{"compound": "CsCl-type MnZn", "method": "r2SCAN meta-GGA", "density [g cm⁻³]": 7.09, "crystal binding energy relative to isolated atoms [eV atom⁻¹]": 2.46, "Fermi-level density of states [per eV per atom]": 0.375}
{"compound": "NiHPO4·4H2O", "space_group": "P1", "method": "r2SCAN+U+rVV10", "net spin moment [μB/atom]": 0.0}
{"compound": "U2FeP2", "space_group": "P6_3/mmc", "method": "DFT (PBE)", "calculated band-gap energy [eV]": 0.0}
{"compound": "Ra2LuBiO6", "space_group": "Fm-3m", "method": "HSE06 hybrid DFT", "calculated band-gap energy [eV]": 3.2}
{"compound": "ScZrNiSi2", "space_group": "C2/m", "method": "r2SCAN meta-GGA", "incompressibility [GPa]": 145}
{"compound": "KTaB2O6", "space_group": "Cm", "method": "r2SCAN meta-GGA", "atomic volume [A^3/atom]": 14}
{"compound": "Cs2TlSrBr5", "space_group": "P-1", "method": "r2SCAN meta-GGA", "net spin moment [μB/atom]": 0.0}
{"compound": "YFeCo", "space_group": "Imma", "method": "DFT (PBEsol)", "density [g cm⁻³]": 7.49, "Fermi-level density of states [per eV per atom]": 0.96}
{"compound": "TlPb2Br5", "space_group": "I4/mcm", "method": "r2SCAN+rVV10", "density [g cm⁻³]": 6.89, "E_hull (compound itself excluded from the hull) [meV per atom]": -13, "crystal binding energy relative to isolated atoms [eV atom⁻¹]": 3.04}
{"compound": "monoclinic double perovskite La2MnFeO6", "method": "DFT (PBE)", "atomic volume [A^3/atom]": 12}
{"compound": "AgSnF6", "space_group": "P-1", "method": "r2SCAN+rVV10", "density [g cm⁻³]": 5.10, "E_hull (compound itself excluded from the hull) [meV per atom]": -24, "crystal binding energy relative to isolated atoms [eV atom⁻¹]": 3.69}
{"compound": "RbScW2O8", "space_group": "P-3m1", "method": "HSE06 hybrid DFT", "calculated min. direct gap [eV]": 5.82}
{"compound": "Ti2VCl6", "space_group": "C2/m", "method": "r2SCAN+U+rVV10", "atomic volume [A^3/atom]": 22}
{"compound": "MgFe2TeCl4", "space_group": "C2", "method": "r2SCAN+U+rVV10", "maximum local magnetic moment [μ_B]": 3.45, "net magnetization [T]": 0.00, "magnetic energy difference ΔE = E_other − E_FM (lowest-energy other order) [meV per magnetic atom]": -110}
{"compound": "HfTiV4", "space_group": "F-43m", "method": "DFT (PBE)", "atomic volume [A^3/atom]": 16}
{"compound": "BaAl2Si2", "space_group": "I4/mmm", "method": "DFT (PBE)", "atomic volume [A^3/atom]": 23, "experimental value": "BaAl2Si2 (Pnma): volume 23.17 Å³/atom (90 K, diffraction)"}